Calculations on YBi23Ge2O40 (P1) with r²SCANh yield a calculated Eg of 3.66 eV.

Calculations on NaSrHfSbO6 (F-43m) with an optimally tuned hybrid with spin-orbit coupling yield a calculated Eg of 6.42 eV.

With r²SCAN+rVV10, we obtain for Ga4Al2O9 (C2/m) a calculated Eg of 3.65 eV.

With r²SCANh, we obtain for Pb16ThTi7O32 (Cm) a calculated Eg of 3.43 eV.

Calculations on SrAg2GeSe4 (I222) with HSE06 yield a calculated Eg of 0.78 eV.

With HSE06, we obtain for AgMg2AlTe4 (I-42m) a calculated Eg of 2.63 eV.

With r²SCAN, we obtain for CdSiP2 (P-4m2) a calculated Eg of 0.73 eV. As measured, CdSiP2 (chalcopyrite, I-42d) has a band gap of 2.2 eV (298 K).

Calculations on Sr(VO)2(PO4)2 (Fdd2) with HSE06 yield a calculated Eg of 3.38 eV.

With an optimally tuned hybrid with spin-orbit coupling, we obtain for Zr7TiO8Se8 (R3) a calculated Eg of 2.52 eV.

Calculations on Ba2GdMoO6 (C2/m) with r²SCAN+U yield a calculated Eg of 0.90 eV.

Calculations on magnesium thioaluminate (MgAl2S4) (Imma) with DD-RSH-CAM yield a calculated Eg of 3.09 eV. In the lab, MgAl2S4 (Pnma) shows a band gap of 4.14 eV (single crystal, 300 K, optical energy gap).

With r²SCAN+U, we obtain for Cr2UO6 (P-31m) a calculated Eg of 1.46 eV.

Calculations on Lu2MgS4 (Pnma) with HSE06 yield a calculated Eg of 2.84 eV.

Calculations on Hf2AgN (Cmcm) with HSE06 yield a calculated Eg of 0.00 eV.

Calculations on CuAu-type InGaAs2 with r²SCAN yield a calculated Eg of 0.27 eV. As measured, Ga0.5In0.5As (alloy, F-43m) has a band gap of 0.72 eV (polycrystal, 300 K, direct, n = 5e16 to 2.5e18 cm-3, photoconductivity).

With r²SCAN+rVV10, we obtain for potassium tetrafluorochlorate (KClF4) (I4/mcm) a calculated Eg of 3.99 eV.